DFT results

Formula	Symmetry	System	Theory	Remark	Result	observed
Si6CGe5	P3m1	-	PBE	-	mean atomic volume 20.2 Å³/atom	-
Sn2CdBaO6	#146	-	HSE06@PBE	-	computed smallest direct gap 2.816 eV	-
SnGe	#22	ε_biax = -2.4% in the (100) plane	PBEsol	-	length of lattice vector a 3.111 Å; cell parameter along the b axis 7.434 Å; c-axis length 22.96 Å; density 7.180 g/cm³; nearest-neighbor distance averaged over all atoms 2.722 Å; shortest bond length from Sn to its first coordination sphere 2.776 Å	-
ZrS2	-	2D slab, lattice fixed to that of PtS2	HSEsol	-	valence band maximum below the vacuum level 6.81 eV	-
W3MoSe8	-	2D slab, +1% equibiaxial in-plane strain	r²SCAN	-	computed smallest direct gap 1.484 eV	-
Si5C4Ge	#8	uniaxial strain ∥ [100]: +0.5%	PBEsol	-	mean atomic volume 12.0 Å³/atom	-
wurtzite MgSe	P63mc	-	HSE06	-	computed band gap 3.53 eV	MgSe (zincblende, F-43m): band gap = 4.0 eV
ErVO4	I-4m2	-	PBE	-	density 5.760 g/cm³; nearest-neighbor distance averaged over all atoms 1.926 Å; length of lattice vector a 3.898 Å; c-axis length 10.71 Å; ⟨dNN⟩ (V site, 6-fold coordination) 1.919 Å	-
PbTiO3	P4mm	+1.2% biaxial strain in the (001) plane	LDA	without LO-TO splitting	maximum zone-center phonon frequency (no LO-TO splitting) 597 cm^-1	unstrained PbTiO3 (tetragonal perovskite, P4mm): highest zone-centre phonon = 626.8 cm⁻¹ (ceramic, 300 K, unpolarised Raman)
cubic CsPbBr3	Pm-3m	+0.75% shear strain between [001] and [110]	HSEsol	-	computed band gap 2.36 eV	-
Cd2SSe	P4/mmm	-	PET-OMat-S (machine-learned potential)	-	mean atomic volume 22.3 Å³/atom	-
rutile-type FeF2	-	-	r²SCAN	-	mean atomic volume 12.0 Å³/atom	volume = 12.17 Å³/atom (diffraction)